Task: estimate the DFT (PBEsol) result for SnGeSb<sub>4</sub>Te<sub>8</sub> (Cm) (+2.4% biaxial strain in the (001) plane, other dimensions held).
Answer: mean nearest-neighbour distance 2.884 angstrom, shortest center-to-vertex distance in the Sn coordination polyhedron 2.891 angstrom and maximum first-shell Sn–neighbour separation r<sub>max</sub> 3.473 angstrom

Task: estimate the PBE0 result for nevskite (BiSe) (P-3m1) (+1% biaxial strain in the (0001) plane).
Answer: calculated minimum direct energy gap 0.759 eV

Task: estimate the PBE+D4 result for Mg<sub>6</sub>AuAg (I4/mmm).
Answer: calculated E<sub>gap</sub> 0.00 eV

Q: What does DFT (PBEsol) give for Ru2Co3Au3 (P4mm) (+1% uniaxial strain along [100])?
A: The unit-cell edge length c is 7.355 angstrom, the ρ<sub>calc</sub> is 14.56 g cm⁻³, the mean nearest-neighbour distance is 2.553 angstrom, the shortest center-to-vertex distance in the Co coordination polyhedron is 2.449 angstrom, the maximum first-shell Co–neighbour separation r<sub>max</sub> is 2.784 angstrom and the average strain perpendicular to the loading direction is -0.402 %.

Q: What does DFT (PBEsol) give for Ni<sub>2</sub>PCl (P3m1)?
A: The ρ<sub>calc</sub> is 5.187 g cm⁻³, the mean nearest-neighbour distance is 2.147 angstrom, the unit-cell edge length a is 3.104 angstrom, the unit-cell edge length c is 7.050 angstrom and the average distance from the Ni site to its 4 nearest neighbors is 2.231 angstrom.

Q: What does DFT (PBE) give for ordered ZnSe<sub>0.2</sub>Te<sub>0.8</sub> (R3m)?
A: The average volume per atom is 28.6 Å³ per atom.

Task: estimate the LAK result for Pt<sub>2</sub>Ni<sub>2</sub>GeSi<sub>3</sub> (Pm).
Answer: average DOS within approximately ±0.2 eV of the Fermi level 0.260 states/eV per atom

Q: What does optB88-vdW give for ordered Sc<sub>0.5</sub>Al<sub>0.5</sub>N (R-3m) (+2% uniaxial strain along [11-20])?
A: The directionally averaged hole effective mass (harmonic mean) is 0.490 mₑ, the energy difference ΔE with respect to the unstrained lattice is 4.364 meV atom⁻¹ and the σ (uniaxial, tension positive) is 6.872 GPa.

Q: What does r2SCAN meta-GGA give for Li<sub>2</sub>RhAl (F-43m)?
A: The unit-cell edge length a is 5.956 angstrom, the ρ<sub>calc</sub> is 4.521 g cm⁻³, the mean nearest-neighbour distance is 2.579 angstrom, the shortest center-to-vertex distance in the Li coordination polyhedron is 2.579 angstrom and the maximum first-shell Li–neighbour separation r<sub>max</sub> is 2.579 angstrom.
As measured, it has a = 6.011 Å (diffraction).

Q: What does mBJ give for CuPt-ordered InGaSb2 (R3m) (-1.5% biaxial strain in the (0001) plane)?
A: The calculated E<sub>gap</sub> is 0.00 eV.
As measured, unstrained Ga0.5In0.5Sb (alloy, F-43m) has a band gap of 0.34 eV.

Task: estimate the PW91 result for PtPdNi<sub>2</sub>Si<sub>4</sub> (Pm).
Answer: average DOS within approximately ±0.2 eV of the Fermi level 0.274 states/eV per atom

Task: estimate the PBE+D3(BJ) result for cadmium silicon arsenide (CdSiAs<sub>2</sub>) (P3m1).
Answer: average DOS within approximately ±0.2 eV of the Fermi level 0.377 states/eV per atom and Fermi-surface average of v<sub>F</sub> 3.833 10⁵ m/s

Q: What does r2SCAN meta-GGA give for ordered Zr<sub>0.5</sub>Ti<sub>0.5</sub>O<sub>2</sub> (Pmmm)?
A: The maximum first-shell Zr–neighbour separation r<sub>max</sub> is 2.112 angstrom.

Task: estimate the DFT (PBEsol) result for Cu<sub>2</sub>InAlO<sub>4</sub> (C2/m).
Answer: shortest center-to-vertex distance in the In coordination polyhedron 2.146 angstrom and maximum first-shell In–neighbour separation r<sub>max</sub> 2.181 angstrom

Task: estimate the PET-OMAD-S (machine-learned potential) result for Al6Sb5Bi (P-4m2).
Answer: C<sub>44</sub> 36.63 GPa

Q: What does vdW-DF-C09 give for Sr<sub>3</sub>LaTaAl<sub>3</sub>O<sub>12</sub> (Amm2)?
A: The average DOS within approximately ±0.4 eV of the Fermi level is 0.250 states/eV per atom.

Q: What does DFT-LDA give for ordered Mg<sub>0.5</sub>Zn<sub>0.5</sub>O (C2/m) (-1.2% uniaxial strain along [100])?
A: The average electron effective mass is 0.28 mₑ.

Q: What does HSE06@PBE give for ordered In<sub>0.75</sub>Ga<sub>0.25</sub>P (Amm2) (+1.5% biaxial strain in the (001) plane, other dimensions held)?
A: The calculated minimum direct energy gap is 1.167 eV.
In the lab, In0.75Ga0.25P (P63mc) shows a band gap of 1.6 eV (nanostructure, 10 K, photoluminescence assigned to band-to-band emission).

Q: What does SevenNet-l3i5 (machine-learned potential) give for alpha-tin?
A: The bulk modulus B is 27 GPa.
Measurements on Sn (Fd-3m) find a bulk modulus of 43 GPa (diamond cubic (alpha)).

Q: What does HSE06 hybrid DFT give for ordered MoSe<sub>1.5</sub>Te<sub>0.5</sub> (P3m1) (-3% biaxial strain in the (0001) plane)?
A: The calculated E<sub>gap</sub> is 1.07 eV.
When MoSe1.5Te0.5 (alloy, P63/mmc) is measured, the optical gap is 1.42 eV (1 layer, photoluminescence peak).

Q: What does r2SCAN+SOC give for InAlPAs (P-4m2) (on the lattice of InGaPAs)?
A: The calculated minimum direct energy gap is 1.211 eV.

Task: estimate the r2SCAN meta-GGA result for ordered Nb<sub>0.4</sub>Ta<sub>0.6</sub>C (C2/m).
Answer: average distance from the Nb site to its 6 nearest neighbors 2.245 angstrom

Task: estimate the PBE+D3(BJ) result for 3R-MoS2 (R3m) (+2.25% biaxial strain in the (0001) plane).
Answer: unit-cell edge length a 3.223 angstrom, unit-cell edge length c 17.75 angstrom, ρ<sub>calc</sub> 4.995 g cm⁻³, mean nearest-neighbour distance 2.415 angstrom, shortest center-to-vertex distance in the S coordination polyhedron 2.415 angstrom and maximum first-shell S–neighbour separation r<sub>max</sub> 2.416 angstrom
As measured, unstrained MoS2 (3-layer polytype, R3m) has a = 3.17, c = 18.38 Å. As measured, unstrained MoS2 (3R, R3m) has a density of 5.0098 g/cm³ (single crystal).

Task: estimate the DFT-LDA result for hafnium silicon selenide (HfSiSe) (P4/nmm).
Answer: average volume per atom 17.3 Å³ per atom
In experiments on it, the volume is 18.27 Å³/atom (diffraction).